DFT results

Crystal  Space group  Case  experiment  Functional  Remark  Result
BAs  P63/mmc  -  BAs (zinc blende, F-43m): highest zone-centre phonon 697.7 cm⁻¹ (single crystal, Raman spectroscopy)  rev-vdW-DF2  without LO-TO splitting  ω_max(Γ) 821 cm-1
AuGaS2  P-6m2  -  -  PET-OMat-S (machine-learned potential)  doubtful: it includes the strain energy of another functional's geometry  E_form 0.0 eV per atom
paratellurite (TeO2)  -  under biaxial strain of +3% in the (100) plane  -  PET-OMAD-S (machine-learned potential)  -  strain energy 6.587 meV per atom; average in-plane stress (tensile positive) 2.335 GPa
CdSn3O4  P4mm  lattice fixed to that of MgSn3O4  -  HSE06@PBE  -  computed minimum vertical band gap 1.668 eV
Sb6AlP4As3  R3m  -  -  LAK  -  D(E) averaged from about 0.4 eV below to about 0.4 eV above EF 0.149 states/eV per atom
LuAlO3  R3c  -  -  SevenNet-0 (machine-learned potential)  -  mean atomic volume 10 Å^3/atom
Ag2NiSn  Pmm2  +4.5% equibiaxial strain in (001), other strain components zero  -  DFT (PBE)  -  computed bandgap energy 0.0 eV
Ti4VCrC4  C2/m  -3.6% biaxial strain in the (001) plane, other dimensions held  -  SevenNet-0 (machine-learned potential)  -  strain energy 38.75 meV per atom; average in-plane stress (tensile positive) -15.89 GPa
BP  P63/mmc  -  BP (F-43m): volume 11.77 Å³/atom (diffraction)  rev-vdW-DF2  -  mean atomic volume 16 Å^3/atom
NaLiMg2F6  Amm2  -  -  HSE06@PBE  -  computed minimum vertical band gap 9.434 eV
Sr2Cl2BrI  R3m  under biaxial strain of +3.6% in the (0001) plane  -  DFT (PBE)  -  mean atomic volume 36 Å^3/atom
Nb2S3Se  P-3m1  -  -  DFT-LDA  doubtful: it includes the strain energy of another functional's geometry  E_form -1.3 eV per atom